DFT results

crystal	space group	system	theory	remark	result	experimental value
B2NP	P-4m2	+3% biaxial strain in the (110) plane	PBEsol on HSE06 bands+SOC	doubtful: the k-mesh, or the interpolation on it, may be too coarse	electron mobility at 300 K (mean over directions) 188.9 cm²/(V s); electron mobility at 300 K (in the strained plane, on average) 256.3 cm²/(V s); electron mobility at 300 K (normal to the strained plane) 54.16 cm²/(V s); hole mobility at 300 K (mean over directions) 335.1 cm²/(V s); hole mobility at 300 K (in the strained plane, on average) 361.5 cm²/(V s); hole mobility at 300 K (normal to the strained plane) 282.3 cm²/(V s)	-
InGa3N4	P-43m	+1% uniaxial strain along [110]	PBEsol on HSE06 bands+SOC	-	electron mobility at 300 K (mean over directions) 2294 cm²/(V s); electron mobility at 300 K (along the stress) 2336 cm²/(V s); electron mobility at 300 K (across the stress, on average) 2274 cm²/(V s); hole mobility at 300 K (mean over directions) 63.84 cm²/(V s); hole mobility at 300 K (along the stress) 44.62 cm²/(V s); hole mobility at 300 K (across the stress, on average) 73.44 cm²/(V s)	-
trigonal CdLiRbS2	P3m1	-	PBEsol on HSE06 bands+SOC	-	electron mobility at 300 K (mean over directions) 122.6 cm²/(V s); electron mobility at 300 K (in the basal plane) 135.9 cm²/(V s); electron mobility at 300 K (along c) 95.78 cm²/(V s)	-
rhombohedral ordered Mg0.5Zn0.5O	R-3m	uniaxial strain ε = +1.6% along [0001]	PBEsol on HSE06 bands+SOC	-	electron mobility at 300 K (mean over directions) 214.2 cm²/(V s); electron mobility at 300 K (along the stress) 219.4 cm²/(V s); electron mobility at 300 K (across the stress, on average) 211.6 cm²/(V s)	-
cubic ordered Mg0.25Zn0.75O	P-43m	-	PBEsol on HSE06 bands+SOC	-	electron mobility at 300 K (mean over directions) 243.8 cm²/(V s); electron mobility at 300 K (along the stress) 243.8 cm²/(V s); electron mobility at 300 K (across the stress, on average) 243.8 cm²/(V s)	-
zinc-blende GaN	-	+2.4% [110]/[001] shear strain	PBEsol on HSE06 bands+SOC	-	electron mobility at 300 K (mean over directions) 2070 cm²/(V s); hole mobility at 300 K (mean over directions) 149.1 cm²/(V s)	unstrained GaN (zincblende, F-43m): hole mobility 350 cm²/(V s) (300 K); unstrained GaN (β, F-43m): electron mobility 760 cm²/(V s) (300 K)
rhombohedral AlCdSbSe	R3m	-	PBEsol on HSE06 bands+SOC	-	electron mobility at 300 K (mean over directions) 1117 cm²/(V s); electron mobility at 300 K (in the basal plane) 1016 cm²/(V s); electron mobility at 300 K (along c) 1317 cm²/(V s); electron mobility at 300 K (in the strained plane, on average) 1016 cm²/(V s); electron mobility at 300 K (normal to the strained plane) 1317 cm²/(V s); hole mobility at 300 K (mean over directions) 271.0 cm²/(V s)	-
tetragonal ScBaLiAs2	I-4m2	-	PBEsol on HSE06 bands+SOC	-	electron mobility at 300 K (mean over directions) 73.99 cm²/(V s); electron mobility at 300 K (in the basal plane) 60.94 cm²/(V s); electron mobility at 300 K (along c) 100.1 cm²/(V s); hole mobility at 300 K (mean over directions) 33.30 cm²/(V s); hole mobility at 300 K (in the basal plane) 26.47 cm²/(V s); hole mobility at 300 K (along c) 46.96 cm²/(V s)	-
rock-salt MgSe	Fm-3m	-3% biaxial strain in the (001) plane	PBEsol on HSE06 bands+SOC	-	electron mobility at 300 K (mean over directions) 136.8 cm²/(V s); electron mobility at 300 K (in the strained plane, on average) 138.6 cm²/(V s); electron mobility at 300 K (normal to the strained plane) 133.4 cm²/(V s); hole mobility at 300 K (mean over directions) 49.21 cm²/(V s); hole mobility at 300 K (in the strained plane, on average) 40.26 cm²/(V s); hole mobility at 300 K (normal to the strained plane) 67.13 cm²/(V s)	-
orthorhombic ordered AlP0.75Sb0.25	Amm2	uniaxial strain ε = -1% along [100]	PBEsol on HSE06 bands+SOC	-	electron mobility at 300 K (mean over directions) 609.1 cm²/(V s); electron mobility at 300 K (along the stress) 487.3 cm²/(V s); electron mobility at 300 K (across the stress, on average) 670.0 cm²/(V s); hole mobility at 300 K (mean over directions) 300.1 cm²/(V s); hole mobility at 300 K (along the stress) 649.5 cm²/(V s); hole mobility at 300 K (across the stress, on average) 125.5 cm²/(V s)	-
SrHgAsH	P3m1	-	PBEsol on HSE06 bands+SOC	-	electron mobility at 300 K (mean over directions) 480.6 cm²/(V s); electron mobility at 300 K (in the basal plane) 590.9 cm²/(V s); electron mobility at 300 K (along c) 259.9 cm²/(V s); hole mobility at 300 K (mean over directions) 105.4 cm²/(V s); hole mobility at 300 K (in the basal plane) 135.7 cm²/(V s); hole mobility at 300 K (along c) 44.75 cm²/(V s)	-
γ-InSe	-	(0001) biaxial strain, ε = +1.2%	PBEsol on HSE06 bands+SOC	-	electron mobility at 300 K (mean over directions) 1118 cm²/(V s); electron mobility at 300 K (in the strained plane, on average) 917.0 cm²/(V s); electron mobility at 300 K (normal to the strained plane) 1520 cm²/(V s); hole mobility at 300 K (mean over directions) 158.8 cm²/(V s); hole mobility at 300 K (in the strained plane, on average) 53.67 cm²/(V s); hole mobility at 300 K (normal to the strained plane) 369.2 cm²/(V s)	InSe (R3m): electron mobility 1390 cm²/(V s) (3.2e+14 carriers per cm³, in the basal plane, 295 K, Hall mobility, Hall effect); unstrained InSe (phase not stated): hole mobility 5 cm²/(V s)
trigonal GaB2NAs2	P3m1	-	PBEsol on HSE06 bands+SOC	-	electron mobility at 300 K (mean over directions) 1539 cm²/(V s); electron mobility at 300 K (in the basal plane) 1271 cm²/(V s); electron mobility at 300 K (along c) 2074 cm²/(V s); hole mobility at 300 K (mean over directions) 429.7 cm²/(V s); hole mobility at 300 K (in the basal plane) 605.4 cm²/(V s); hole mobility at 300 K (along c) 78.31 cm²/(V s)	-
wurtzite ZnTe	P63mc	+3.6% shear strain between [1-100] and [11-20]	PBEsol on HSE06 bands+SOC	-	electron mobility at 300 K (mean over directions) 1254 cm²/(V s); hole mobility at 300 K (mean over directions) 182.6 cm²/(V s)	unstrained ZnTe (F-43m): hole mobility 100 cm²/(V s) (298 K); unstrained ZnTe (sphalerite, F-43m): electron mobility 340 cm²/(V s) (298 K)
chalcopyrite AlAgSe2	I-42d	-	PBEsol on HSE06 bands+SOC	-	electron mobility at 300 K (mean over directions) 568.9 cm²/(V s); electron mobility at 300 K (in the basal plane) 554.1 cm²/(V s); electron mobility at 300 K (along c) 598.6 cm²/(V s); hole mobility at 300 K (mean over directions) 34.83 cm²/(V s); hole mobility at 300 K (in the basal plane) 29.68 cm²/(V s); hole mobility at 300 K (along c) 45.14 cm²/(V s)	-
InGa2N3	I-4m2	+1.5% uniaxial strain along [001]	PBEsol on HSE06 bands+SOC	-	electron mobility at 300 K (mean over directions) 2331 cm²/(V s); electron mobility at 300 K (along the stress) 2397 cm²/(V s); electron mobility at 300 K (across the stress, on average) 2298 cm²/(V s); hole mobility at 300 K (mean over directions) 114.4 cm²/(V s); hole mobility at 300 K (along the stress) 101.8 cm²/(V s); hole mobility at 300 K (across the stress, on average) 120.7 cm²/(V s)	InGa2N3 (alloy, P63mc): electron mobility 30 cm²/(V s) (film, doped, 300 nm, 1.7e+19 carriers per cm³, in the basal plane, 295 K, Hall mobility, mid-infrared optical Hall effect)
ScAlN2	Pmc21	-	PBEsol on HSE06 bands+SOC	-	electron mobility at 300 K (mean over directions) 75.89 cm²/(V s); hole mobility at 300 K (mean over directions) 106.7 cm²/(V s)	-
orthorhombic ordered Sc0.25Al0.75N	Amm2	uniaxial strain ε = -2.4% along [010]	PBEsol on HSE06 bands+SOC	-	electron mobility at 300 K (mean over directions) 406.9 cm²/(V s); electron mobility at 300 K (along the stress) 435.2 cm²/(V s); electron mobility at 300 K (across the stress, on average) 392.8 cm²/(V s)	-
tetragonal Si5Ge	I-4m2	-	PBEsol on HSE06 bands+SOC	doubtful	electron mobility at 300 K (mean over directions) 1397 cm²/(V s); electron mobility at 300 K (in the basal plane) 1446 cm²/(V s); electron mobility at 300 K (along c) 1301 cm²/(V s); hole mobility at 300 K (mean over directions) 962.1 cm²/(V s); hole mobility at 300 K (along c) 946.4 cm²/(V s)	-
half-Heusler PtHfGe	-	-	PBEsol on HSE06 bands+SOC	-	electron mobility at 300 K (mean over directions) 67.52 cm²/(V s); electron mobility at 300 K (in the strained plane, on average) 67.52 cm²/(V s); electron mobility at 300 K (normal to the strained plane) 67.52 cm²/(V s); hole mobility at 300 K (mean over directions) 199.3 cm²/(V s); hole mobility at 300 K (in the strained plane, on average) 199.3 cm²/(V s); hole mobility at 300 K (normal to the strained plane) 199.3 cm²/(V s)	-
rhombohedral AlInSc2N4	R-3m	uniaxial strain ε = +1% along [0001]	PBEsol on HSE06 bands+SOC	-	electron mobility at 300 K (mean over directions) 229.6 cm²/(V s); electron mobility at 300 K (along the stress) 224.4 cm²/(V s); electron mobility at 300 K (across the stress, on average) 232.1 cm²/(V s); hole mobility at 300 K (mean over directions) 125.8 cm²/(V s); hole mobility at 300 K (along the stress) 240.4 cm²/(V s); hole mobility at 300 K (across the stress, on average) 68.50 cm²/(V s)	-
rhombohedral BSe	R-3m	(0001) biaxial strain, ε = +1%	PBEsol on HSE06 bands+SOC	-	electron mobility at 300 K (mean over directions) 404.4 cm²/(V s); electron mobility at 300 K (in the strained plane, on average) 440.7 cm²/(V s); electron mobility at 300 K (normal to the strained plane) 331.9 cm²/(V s); hole mobility at 300 K (in the strained plane, on average) 227.9 cm²/(V s)	-
ScInAl2N4	P2/m	+1% biaxial strain in the (001) plane	PBEsol on HSE06 bands+SOC	-	electron mobility at 300 K (mean over directions) 128.4 cm²/(V s); electron mobility at 300 K (in the strained plane, on average) 128.0 cm²/(V s); electron mobility at 300 K (normal to the strained plane) 129.3 cm²/(V s); hole mobility at 300 K (mean over directions) 78.62 cm²/(V s); hole mobility at 300 K (in the strained plane, on average) 41.14 cm²/(V s); hole mobility at 300 K (normal to the strained plane) 153.6 cm²/(V s)	-
ScGaN2	R-3m	+2.4% uniaxial strain along [11-20]	PBEsol on HSE06 bands+SOC	doubtful: the k-mesh, or the interpolation on it, may be too coarse	electron mobility at 300 K (mean over directions) 189.0 cm²/(V s); electron mobility at 300 K (along the stress) 185.3 cm²/(V s); electron mobility at 300 K (across the stress, on average) 190.8 cm²/(V s); hole mobility at 300 K (mean over directions) 75.45 cm²/(V s); hole mobility at 300 K (along the stress) 30.43 cm²/(V s); hole mobility at 300 K (across the stress, on average) 97.95 cm²/(V s)	-